Computed values

According to hybrid DFT (HSE06), Nb6MnAl (No. 200) has a calculated band gap of 0.00 eV.

According to r2SCAN0, InAl3P4 (Amm2) (+1% biaxial strain in the (100) plane) has a calculated band gap of 2.85 eV.

According to DFT-PBEsol, V6Cr2Mo3In (No. 71) (at 12 gigapascals) has a calculated band gap of 0.00 eV.

According to rSCAN, a sheet of BiOI has a calculated band gap of 1.86 eV.

At the r2SCAN+rVV10 level, C6H10S2 (No. 14) (biaxially strained by -0.75% in the (001) plane) shows a calculated band gap of 3.58 eV.

According to hybrid DFT (HSE06), wurtzite InP (P63mc) has a calculated band gap of 1.47 eV. Experiment gives InP (P63mc) a band gap of 1.42 eV (nanostructure, 300 K, photoluminescence).

At the BLYP+SOC level, FrKNaP (No. 164) (remark: doubtful: the gap is so narrow that the bands may be crossed or inverted) shows a calculated band gap of 0.04 eV.

According to r2SCAN+rVV10, Cs8SeSTe2 (No. 10) has a calculated band gap of 1.98 eV.

At the DFT-PBEsol level, C4H7I2NS2 (No. 9) (+2.4% uniaxial strain parallel to [010]) shows a calculated band gap of 2.25 eV.

At the hybrid DFT (HSE06) level, NbRu2Zn (No. 225) shows a calculated band gap of 0.00 eV.

According to DFT-PBEsol, wolframite-type ScTaO4 (P2/c) (+2.4% uniaxial strain along [010], other dimensions held) has a calculated band gap of 4.01 eV.

At the HISS level, ZrFe4Al8 (I4/mmm) (at 5 GPa) shows a calculated band gap of 0.00 eV.